Within PBE, Ga3Al2PSbAs3 (Cm) is found to have a mean atomic volume of 24.3 Å^3/atom. CdZnSe2 (Pmc2_1) was studied in PBEsol, where its calculated band-gap energy equals 0.79 eV. When CdZnSe2 (alloy, F-43m) is measured, the band gap is 2.1 eV (experimental value quoted from Adachi's 2009 compilation). A Zn-for-B substitution in rubidium tetrafluoroborate (Cmcm) (1/6 substitution) was studied in r²SCAN, where its calculated width of the largest electronic gap close to EF equals 6.388 eV and its calculated energy separation between the highest filled and lowest empty states equals 1.059 eV. N(O) (site 3 of 4) in K6Si2O7 (P2_1/c) (1/14 substitution) was studied in r2SCAN+D3(BJ), where its calculated width of the largest electronic gap close to EF equals 1.964 eV and its calculated energy separation between the highest filled and lowest empty states equals 1.406 eV. A neutral In-on-Al antisite (site 2 of 3) in InAl3O6 (Cm) (30-atom cell, from the pure elements) was studied in MACE-MPA-0 (machine-learned potential), where its formation enthalpy equals 3.67 eV. ZnTe (F-43m) was studied in PBE, where its mean atomic volume equals 29.3 Å^3/atom. Experiment gives it a volume of 28.08 Å³/atom (diffraction). A (11-20)-cut slab of MgZnO2 (thickness ≈ 8 Å, indexed as {110} in the underlying cubic cell) was studied in PBEsol, where its VBM depth below vacuum equals 4.71 eV. Within PET-OMat-S (machine-learned potential), an ultrathin sheet of Sn2Ge2S4TeSe3 is found to have a ΔEf of -0.18 eV per atom. Within PBEsol+D3(BJ), an ultrathin sheet of As (arsenic) (Cmce) (3L) is found to have an electron work function of 4.37 eV. Measurements on As (R-3m) find a work function of 3.75 eV (photoelectric). Li2CdGeO4 (C2221) was studied in PBE, where its a equals 7.688 Å, its lattice parameter b equals 8.203 Å, its length of lattice vector c equals 6.532 Å, its crystal density equals 4.239 g/cm^3, its average nearest-neighbor distance equals 1.883 Å and its mean interatomic distance between germanium and its 4 nearest neighbouring atoms equals 1.787 Å. Within HSE06@PBE, MoSTe (R3m) is found to have a calculated lowest direct bandgap of 2.088 eV. P substituting for Si in Ge5Si (Cm) (under +1.5% of biaxial strain in the (11-20) plane ({110} on the underlying cubic axes), 1 in 4) was studied in PBE, where its ΔE_sub equals 0.16 eV.